DFT results

Calculations on scandium monosilicide (ScSi) (Pmma) with DFT (r2SCAN) yield a heat of formation of -0.7 eV per atom. Calculations on Y2NiSnSe6 (C2/m) with r2SCAN+rVV10 yield a largest site-resolved magnetic moment of 1.40 Bohr magnetons, a volume magnetization μ0M of 0.00 T and an energy of the lowest non-ferromagnetic order relative to the ferromagnetic state of -7 meV per magnetic atom. With DFT (r2SCAN), we obtain for Hf₂Te₅ (P2₁/m) a total magnetic moment per atom of 0.0 Bohr magnetons per atom. Calculations on SrCa₄Si₂ (P2₁/m) with DFT (r2SCAN) yield a ρ_calc of 2.30 g/cc, an energy relative to the most stable decomposition products of 29 meV atom⁻¹, an atomization energy per atom of 3.22 eV per atom and a density of states at the Fermi energy of 0.13 per eV per atom. Calculations on Ag2GeO3 (Aem2) with DFT (r2SCAN) yield a cell volume per atom of 15 Å³/atom. Calculations on CdSnSb2 (I-42d) with r2SCAN+rVV10 yield a B0 of 45 GPa. Calculations on Sn₃Sb₄ (P4̄3m) with r2SCAN+rVV10 yield a ρ_calc of 5.84 g/cc, an energy relative to the most stable decomposition products of 49 meV atom⁻¹ and an atomization energy per atom of 3.05 eV per atom. Calculations on Sr2RuNbO6 (P-62c) with DFT (r2SCAN) yield a calculated minimum direct band gap of 0.69 eV and a calculated E_gap with SO coupling of 0.17 eV. Calculations on Mg₉SiSb₂N₂ (P3̄m1) with r2SCAN+rVV10 yield a B0 of 71 GPa. With DFT (r2SCAN), we obtain for anti-CdCl2-type cesium oxide a cell volume per atom of 34 Å³/atom. Measurements on it find a volume of 33.10 Å³/atom (diffraction). Calculations on YBiIn₂O₆ (R3) with r2SCAN+rVV10 yield a ρ_calc of 7.52 g/cc, an energy relative to the most stable decomposition products of 58 meV atom⁻¹ and an atomization energy per atom of 5.15 eV per atom. With DFT (r2SCAN), we obtain for SrY₃HfN₅ (P2₁/m) a ρ_calc of 6.87 g/cc and an atomization energy per atom of 6.25 eV per atom. Calculations on SrYSnSb₃ (P3m1) with DFT (r2SCAN) yield a ρ_calc of 5.64 g/cc, an energy relative to the most stable decomposition products of 31 meV atom⁻¹, an atomization energy per atom of 3.65 eV per atom and a density of states at the Fermi energy of 0.22 per eV per atom. With DFT (r2SCAN), we obtain for Cu5AlO4 (Pnna) a heat of formation of -1.1 eV per atom. Calculations on CuCo₂Se₂(100) (P4̄m2) with DFT (r2SCAN) yield a surface energy of 0.2 J m-2. Calculations on BiIr2O7 (P21/c) with r2SCAN+rVV10 yield a largest site-resolved magnetic moment of 0.49 Bohr magnetons, a volume magnetization μ0M of 0.00 T, an unsigned degree of spin polarisation at EF of 0.00 % and an energy of the lowest non-ferromagnetic order relative to the ferromagnetic state of -15 meV per magnetic atom. With DFT (r2SCAN), we obtain for MnPd₇Be₈ (Pm3̄m) a cell volume per atom of 11 Å³/atom. Calculations on Rb₂PbSn(111̄) (C2/c) with r2SCAN+rVV10 yield a surface energy of 0.2 J m-2. With DFT (r2SCAN), we obtain for Al₉P (Pm) (treated as non-magnetic) a ρ_calc of 2.63 g/cc, an atomization energy per atom of 3.64 eV per atom and a density of states at the Fermi energy of 0.307 per eV per atom. With r2SCAN+rVV10, we obtain for BPTeSe3 (P1) a ρ_calc of 4.06 g/cc, an energy relative to the most stable decomposition products of 187 meV atom⁻¹ and an atomization energy per atom of 3.39 eV per atom. Calculations on NbP2Se6 (P1) with r2SCAN+rVV10 yield a ρ_calc of 4.52 g/cc, an energy relative to the most stable decomposition products of 41 meV atom⁻¹ and an atomization energy per atom of 3.70 eV per atom. Calculations on La₂FeS₄ (P1̄) with HSE06+D3 yield a calculated Eg of 2.2 eV. Calculations on NaCo₉Si₄ (I4/mcm) (double counting: fixed, bands: pbesol, kelvin: 600) with PBEsol+DMFT at 600 K with a fixed double counting, paramagnetic yield a DMFT-calculated electronic gap of the paramagnet of 0.0 eV, a m*/m_DFT from DMFT of 1.69, a linear specific-heat coefficient γ (DMFT, per f.u.) of 97.1 mJ/(mol K²), a largest long-lived local moment along one axis in paramagnetic DMFT of 0.49 Bohr magnetons and a largest unscreened (instantaneous) local moment along one axis within DMFT of 1.49 Bohr magnetons. Calculations on AlSbO4 (P2/c) (no spin) with r2SCAN+rVV10 yield a cell volume per atom of 10 Å³/atom.